DFT results

Crystal & Space group & System & Functional & Remark & Result & experiment \\
\hline
TaRuIrRh & Pmmm, no. 47 & on the lattice of TaRuIrCo & PBEsol & - & electron-phonon coupling strength λ 0.310; electron mean free path at 300 K 11.76 nm & - \\
Zr₃Ag & Pm3̄n, no. 223 & - & PBEsol & - & electron-phonon coupling strength λ 0.890; electron mean free path at 300 K 2.054 nm & - \\
HfTaMo₂ & Fm3̄m, no. 225 & - & r²SCAN & - & electron-phonon coupling strength λ 0.746; electron mean free path at 300 K 4.654 nm & - \\
RhAl & P2/m, no. 10 & - & r²SCAN & - & electron-phonon coupling strength λ 0.398; electron mean free path at 300 K 7.025 nm & - \\
Ti₂W₂C₃ & Imm2, no. 44 & - & r²SCAN & - & electron-phonon coupling strength λ 0.572; electron mean free path at 300 K 3.756 nm & - \\
Y₂Ir₂Ag & Immm, no. 71 & - & r²SCAN & - & electron-phonon coupling strength λ 0.435; electron mean free path at 300 K 6.708 nm & - \\
BaTi₂N₃ & Immm, no. 71 & on the lattice of CaTi2N3 & r²SCAN & - & electron-phonon coupling strength λ 0.279; electron mean free path at 300 K 9.074 nm & - \\
fcc Pt & - & - & PBEsol & - & electron-phonon coupling strength λ 0.529; electron mean free path at 300 K 5.940 nm & electron–phonon coupling constant = 0.6 (empirical, from tunnelling, Tc and specific heat) \\
NbVW₂ & F4̄3m, no. 216 & - & PBEsol & doubtful: two programs disagree under PBEsol & electron-phonon coupling strength λ 0.397 & - \\
rock-salt TaC & - & +4.5% uniaxial strain along [110] & PBEsol & - & electron-phonon coupling strength λ 0.869; electron mean free path at 300 K 4.122 nm & unstrained TaC (Fm-3m): electron–phonon coupling constant = 0.62 \\
NbWSiP & Imm2, no. 44 & - & r²SCAN & doubtful & electron-phonon coupling strength λ 0.085; electron mean free path at 300 K 29.25 nm & - \\
ordered W₀.₅Mo₀.₅ & C2/m, no. 12 & on the lattice of TaMo & PBEsol & - & electron-phonon coupling strength λ 0.362; electron mean free path at 300 K 12.94 nm & - \\
CuAl & P2/m, no. 10 & - & r²SCAN & - & electron-phonon coupling strength λ 0.285; electron mean free path at 300 K 15.87 nm & - \\
MnP-type NiSi & Pnma & - & r²SCAN & - & electron-phonon coupling strength λ 0.221; electron mean free path at 300 K 14.73 nm & - \\
Hf3Sn & Pm-3m & - & PBEsol & - & electron-phonon coupling strength λ 0.559; electron mean free path at 300 K 4.130 nm & - \\
TaNb₂C₂ & Immm, no. 71 & on the lattice of ZrNb2C2 & PBEsol & - & electron-phonon coupling strength λ 0.477; electron mean free path at 300 K 5.363 nm & - \\
MgRuIrGa & F4̄3m, no. 216 & - & r²SCAN & - & electron-phonon coupling strength λ 0.499; electron mean free path at 300 K 5.425 nm & - \\
RuO₂ & P4₂/mnm, no. 136 & +1% biaxial strain in the (110) plane & r²SCAN & - & electron-phonon coupling strength λ 0.543; electron mean free path at 300 K 5.573 nm & - \\
WTa & Fd3̄m, no. 227 & - & r²SCAN & doubtful: two programs disagree under PBEsol & electron-phonon coupling strength λ 0.407 & - \\
TiNb2Mo & F-43m & - & r²SCAN & - & electron-phonon coupling strength λ 1.569; electron mean free path at 300 K 1.733 nm & TiNb2Mo (alloy, Im-3m): electron–phonon coupling constant = 0.55 (by McMillan's formula, McMillan formula from Tc and Debye temperature) \\
MgAl & Pmmm, no. 47 & - & r²SCAN & - & electron-phonon coupling strength λ 0.413; electron mean free path at 300 K 16.92 nm & - \\
Ti2NbGe6 & C222 & - & r²SCAN & - & electron-phonon coupling strength λ 0.302; electron mean free path at 300 K 9.727 nm & - \\
AuSn & P2₁/m, no. 11 & - & PBEsol & - & electron-phonon coupling strength λ 0.672; electron mean free path at 300 K 7.921 nm & - \\
α-Ti & - & +1% biaxial strain in the (10-10) plane & PBEsol & - & electron-phonon coupling strength λ 0.614; electron mean free path at 300 K 2.578 nm & unstrained Ti (hcp, P63/mmc): electron–phonon coupling constant = 0.38 \\